First-principles data

Formula & Symmetry & Theory & Result & lab value \\
\hline
Ba3YSb3 & C2/c & r2SCAN+rVV10 & effective mass of holes at 11° to the a-axis 0.13 m_e; hole mass 11° off the ab-plane normal 0.38 m_e; m*$_{h}$,b 0.40 m_e & - \\
cubic Cs$_{2}$AsBrCl$_{6}$ & Fm-3m & r2SCAN+rVV10 shifted to the HSE06 gap & long-wavelength index of refraction 2.87; ε$_{∞}$ 8.25; refractive index n (λ = 589 nm) 0.54; energy at which direct absorption first reaches 1 per micrometre 1.09 eV; theoretical onset energy in excess of the band gap E$_{g}$ 0.52 eV; energy at which direct absorption first reaches 10 per micrometre 1.30 eV & - \\
tetragonal K$_{2}$TcBr$_{5}$Cl & I4mm & r2SCAN+rVV10 & atomic volume 29.5 Å³ per atom & - \\
triclinic triarsenic acid (H$_{5}$As$_{3}$O$_{10}$) & P-1 & r2SCAN+rVV10 & atomic volume 9.9 Å³ per atom & volume 10.29 Å³/atom (diffraction) \\
hexagonal Y$_{8}$IrIn$_{3}$ & P6$_{3}$mc & DFT-r2SCAN & heat of formation -0.61 eV per atom & - \\
orthorhombic Ti$_{3}$Nb$_{2}$Mo$_{3}$ & Immm & DFT-r2SCAN & ρλ along the worst axis 8.63 ×10⁻¹⁶ Ω m² & - \\
monoclinic CuMg$_{2}$WO$_{6}$ & P2$_{1}$/c & r2SCAN+U & largest magnetic moment from the spin density integrated over an atomic sphere 0.68 μ_B; energy difference E$_{non}$-AM − E$_{AM}$ between the most stable non-altermagnetic and altermagnetic orders -7.5 meV per magnetic atom & - \\
monoclinic Cu$_{5}$Sn$_{2}$S$_{7}$ & Cc & DFT-HSE06 & bandgap calculated with spin–orbit coupling (SOC) 0.00 eV & Cu5Sn2S7 (C2): optical gap 1.45 eV (film, direct, p-type, 5.3e20 cm-3 holes, Tauc plot) \\